Simulation summary

Task: estimate the r²SCAN+U result for NeCoF$_3$ (space group P4/mbm, #127).
Answer: maximum atomic magnetic moment μ$_{max}$ 3.09 μB, net magnetization 0.00 T and energy by which FM order is favored over the best competing order -206 meV per magnetic atom

Q: What does DFT (r2SCAN) give for Ti$_4$Se$_5$ (space group P-1, #2) (no spin)?
A: The V/N is 19 A^3/atom.

Task: estimate the DFT (r2SCAN) result for CoZnGe (space group Fddd, #70).
Answer: modulus of rigidity 56 GPa and Young's modulus 146 GPa

Q: What does r²SCAN+U give for La$_2$CoRuO$_6$ (space group R-3, #148)?
A: The maximum atomic magnetic moment μ$_{max}$ is 2.56 μB, the net magnetization is 0.00 T and the energy by which FM order is favored over the best competing order is -13 meV per magnetic atom.

Task: estimate the DFT (r2SCAN) result for ordered Cs$_{0.75}$Li$_{0.25}$Sn (space group Cmcm, #63).
Answer: V/N 42 A^3/atom

Q: What does r²SCAN+U give for PbZnF$_6$ (space group R-3, #148)?
A: The net magnetic moment μ is 0.0 Bohr magnetons per atom.

Q: What does DFT (r2SCAN) give for Ba$_2$FeRuO$_6$ (space group P6$_3$mc, #186)?
A: The net magnetic moment μ is 0.2 Bohr magnetons per atom.

Task: estimate the hybrid DFT (HSE06) result for Ac$_2$PtO$_2$ (space group P-3m1, #164).
Answer: calculated smallest direct band-gap energy E$_g$,dir 2.32 eV, ρ 10.19 g cm⁻³ and ΔE vs. competing phases 67 meV atom⁻¹

Task: estimate the r²SCAN+U result for Li5CuFeCl8 (space group Immm).
Answer: net magnetic moment μ 0.0 Bohr magnetons per atom

Q: What does r²SCAN+rVV10 give for RbF·H$_2$O (space group Imm2, #44)?
A: The formation energy per atom is -1.8 eV per atom.

Task: estimate the r²SCAN+U result for Cd$_2$CrVO$_6$ (space group P2$_1$/c, #14).
Answer: ρ 6.68 g cm⁻³ and ΔE vs. competing phases 94 meV atom⁻¹

Q: What does an optimally tuned hybrid (PBE-based) give for scheelite lithium lutetium fluoride?
A: The tuned short-range Fock exchange fraction α is 45.0 % and the mean-square spread of the Wannier orbital chosen for optimal tuning is 0.58 Å².

Q: What does DFT (r2SCAN) give for hexagonal samarium oxide (space group P-3m1, #164)?
A: The ρ is 7.86 g cm⁻³ and the ΔE vs. competing phases is 17 meV atom⁻¹.
In the lab, Sm2O3 (phase not stated) shows a density of 7.43 g/cm³ (288 K, pycnometry).

Task: estimate the r²SCAN+rVV10 result for NiBO$_3$ (space group C2/c, #15).
Answer: V/N 8 A^3/atom

Q: What does DFT (r2SCAN) give for Y$_3$Mn$_2$Si$_3$ (space group Cmcm, #63)?
A: The ρ is 4.83 g cm⁻³, the cohesion energy is 4.84 eV per atom and the density of states at the Fermi energy is 0.59 per eV per atom.

Task: estimate the DFT (r2SCAN) result for HfIrH (space group Cmcm, #63) (no spin).
Answer: calculated energy band gap 0.0 eV

Q: What does r²SCAN+U give for Co$_2$Mn$_3$F$_{10}$ (space group C2/m, #12)?
A: The calculated smallest direct band-gap energy E$_g$,dir is 3.20 eV.

Q: What does HSEsol give for RbCdSb (space group Pnma, #62)?
A: The net magnetic moment μ is 0.0 Bohr magnetons per atom.

Task: estimate the DFT (r2SCAN) result for Cs$_2$KTl$_2$F$_5$ (space group P4$_2$/m, #84).
Answer: calculated energy band gap 4.1 eV

Task: estimate the r²SCAN+U+rVV10 result for chromium(II) phosphate (Cr$_3$(PO$_4$)$_2$) (space group C2, #5).
Answer: V/N 11 A^3/atom

Task: estimate the rev-vdW-DF2 result for PtSeI (space group P-1).
Answer: ρ 8.45 g cm⁻³ and ΔE vs. competing phases 92 meV atom⁻¹

Q: What does r²SCAN+rVV10 give for FeGa2S4 (space group I-42m)?
A: The net magnetic moment μ is 0.0 Bohr magnetons per atom.

Q: What does DFT (PBEsol) give for Pb3Tc4O12 (space group P4/mmm)?
A: The maximum atomic magnetic moment μ$_{max}$ is 0.87 μB, the net magnetization is 0.00 T, the spin polarization ratio at the Fermi energy (absolute value) is 0.0 % and the energy by which FM order is favored over the best competing order is -74 meV per magnetic atom.

Q: What does DFT (r2SCAN) give for Lu$_4$As$_2$Te$_3$ (space group Immm, #71)?
A: The V/N is 28 A^3/atom.

Q: What does HSEsol give for thallium(I) orthoborate (Tl$_3$BO$_3$) (space group P6$_3$/m, #176)?
A: The V/N is 19 A^3/atom.
As measured, it has a volume of 20.09 Å³/atom (diffraction).

Task: estimate the r²SCAN+rVV10 result for Rb$_3$FeS$_3$ (space group P2$_1$/c, #14).
Answer: V/N 30 A^3/atom

Q: What does DFT (r2SCAN) give for Ni3Co2Pr (space group Pmma, orthorhombic)?
A: The V/N is 14 A^3/atom.

Task: estimate the r²SCAN+U result for NaV$_2$Br$_6$ (space group Fdd2, #43).
Answer: formation energy per atom -1.2 eV per atom

Task: estimate the DFT (r2SCAN) result for MnPdH$_3$ (space group C2/c, #15).
Answer: net magnetic moment μ 0.0 Bohr magnetons per atom

Task: estimate the DFT (r2SCAN) result for CsAg$_2$Sb$_2$ (space group P4/mmm, #123).
Answer: formation energy per atom -0.2 eV per atom

Q: What does DD-RSH-CAM with spin-orbit coupling give for Fr3InCl6 (space group R-3c)?
A: The calculated DD-RSH-CAM minimum direct gap minus fundamental gap is 0.00 eV.

Q: What does a Pourbaix diagram (r²SCAN, with tabulated energies of ions and oxides) give for Bi$_2$B$_4$O$_6$Se$_3$ (space group P-3, #147)?
A: The maximum fraction of atoms other than O and H dissolved or released as gas at pH 1 between −0.7 and 0.7 V is 100 %, the volume of oxygen-bearing solid products relative to the original volume at the maximum Pourbaix decomposition energy (pH 1, −0.7 to 0.7 V) is 0.0 and the highest energy above the Pourbaix hull at pH 1 for potentials from −0.7 to 0.7 V is 0.89 eV per atom.